DFT results

| formula | space group | functional | volume [Å³/atom] | experiment |
|---|---|---|---|---|
| CuLi$_3$Nb$_4$O$_{12}$ | P1, triclinic | DFT (r2SCAN) | 10.7 | - |
| AgHg2AlS4 | I-42m | r²SCAN+rVV10 | 23.2 | - |
| kesterite AZTS | - | DFT (r2SCAN) | 23.0 | - |
| Nb$_3$O$_6$Ti | R-3, rhombohedral | DFT (r2SCAN) | 13.1 | - |
| ordered CdSe$_{0.75}$S$_{0.25}$ | Pmm2, orthorhombic | r²SCAN+rVV10 | 27.5 | - |
| columbite-type magnesium metaniobate | - | DFT (r2SCAN) | 11.3 | volume = 11.31 Å³/atom (diffraction) |
| FeZn | P4/mmm, tetragonal | DFT (r2SCAN) | 12.5 | - |
| N$_4$PbSiZn$_2$ | Pmn2$_1$, orthorhombic | DFT (r2SCAN) | 12.2 | - |
| Mg$_2$ScSn | P4/mmm, tetragonal | r²SCAN+rVV10 | 21.5 | - |
| Ga3AsTe2Se | Cm | rev-vdW-DF2 | 27.7 | - |
| Co$_4$InO$_8$ | F-43m, cubic | r²SCAN+U | 10.5 | - |
| InSnZr | Cmcm, orthorhombic | DFT (r2SCAN) | 22.7 | - |